Calculated properties

With r2SCAN+rVV10, we obtain for CsNaMgI4 [No. 11] a mean atomic volume of 42.0 Å³ per atom. With DFT (r2SCAN), we obtain for Mn2Pt3Zn [P4/mmm] a mean atomic volume of 14.5 Å³ per atom. With DFT (r2SCAN), we obtain for La8RuIn2 [No. 12] a mean atomic volume of 31.7 Å³ per atom. With DFT (r2SCAN), we obtain for Rh3Zn2In2 [No. 12] a mean atomic volume of 16.0 Å³ per atom. Calculations on Ba3MgPa2O9 [No. 164] with DFT (r2SCAN) yield a mean atomic volume of 16.0 Å³ per atom. With r2SCAN+U+rVV10, we obtain for Rb2MnI4 [P21/m] a mean atomic volume of 43.6 Å³ per atom. With r2SCAN+rVV10, we obtain for KInBrCl [No. 99] a mean atomic volume of 33.1 Å³ per atom. Calculations on HfCu4Sn [No. 216] with DFT (r2SCAN) yield a mean atomic volume of 14.6 Å³ per atom. With DFT (r2SCAN), we obtain for YAg2GaS4 [P1] a mean atomic volume of 22.5 Å³ per atom. Calculations on Ho2CuB8O16 [Pbam] with DFT (r2SCAN) yield a mean atomic volume of 9.7 Å³ per atom. As measured, it has a volume of 9.81 Å³/atom (diffraction). Calculations on CdInAlCl6 [P312] with r2SCAN+rVV10 yield a mean atomic volume of 27.5 Å³ per atom. Calculations on LaIrZnGe2 [No. 119] with DFT (r2SCAN) yield a mean atomic volume of 19.0 Å³ per atom. With r2SCAN+rVV10, we obtain for K3Na3ScBr8 [R-3m] a mean atomic volume of 31.2 Å³ per atom. Calculations on CeBi2O4Te [No. 123] with r2SCAN+U yield a mean atomic volume of 17.8 Å³ per atom. With DFT (r2SCAN), we obtain for Cs2KPaF8 [No. 119] a mean atomic volume of 20.7 Å³ per atom. Calculations on Sr4La2Bi3O2 [No. 139] with r2SCAN+rVV10 yield a mean atomic volume of 30.0 Å³ per atom.